Computed values

With r2SCAN meta-GGA, we obtain for ZnSr2AsN (space group P21/m) (at T = 600 K) a phonon thermal conductivity of 1.9 W/(m·K), a lattice thermal conductivity κ_pure of isotopically pure material of 1.9 W/(m·K), a κ_lat (grain size 100 nm) of 1.5 W/(m·K), a thermal diffusivity α (lattice only) of 1.0 mm²/s, a volumetric heat capacity at constant volume of 1.79 MJ/(m³ K) and an anharmonic phonon linewidth as a percentage of phonon frequency (weighted by heat capacity) of 3.8.

Calculations on conduction electrons in GeAsTe3 (space group P-31m) with r2SCAN + spin-orbit coupling (remark: The undoped crystal's own electrons and holes change the coefficient by 10 μV/K or more up to 10¹⁸ per cm³ at 600 K and up to 10¹⁹ at 900 K, and the second set's often at heavier doping and lower temperature too. Those values hang on the gap, and on giving electrons and holes the same relaxation time. r2SCAN usually makes a gap too narrow. HSE06 gives these bands a gap of 0.53 eV) yield an absolute Seebeck coefficient S(T = 300 K) at doping level N = 1e+18 cm⁻³ of -258 uV/K, an absolute Seebeck coefficient S(T = 300 K) at doping level N = 1e+19 cm⁻³ of -141 uV/K, an absolute Seebeck coefficient S(T = 300 K) at doping level N = 1e+20 cm⁻³ of -64 uV/K and an absolute Seebeck coefficient S(T = 300 K) at doping level N = 1e+21 cm⁻³ of -39 uV/K.

With r2SCAN meta-GGA, we obtain for MoP (space group I41md) a phonon cutoff frequency of 440 cm^-1, an average phonon frequency of 276 cm^-1, a Debye temperature from the mean phonon frequency of 529 K, a largest frequency gap in the phonon band structure of 63 cm^-1, an E_ZPE of 51.3 meV per atom and a specific isochoric heat capacity cv at T = 298 K of 0.335 J/g·K. Experimentally, MoP (hexagonal WC-type, P-6m2) has a Debye temperature of 573 K (single crystal, calorimetric, specific heat).

With r2SCAN+rVV10 and r2SCAN, we obtain for Pb2O3 (space group Cmcm) a ⟨ħω_LO⟩ of 43 meV.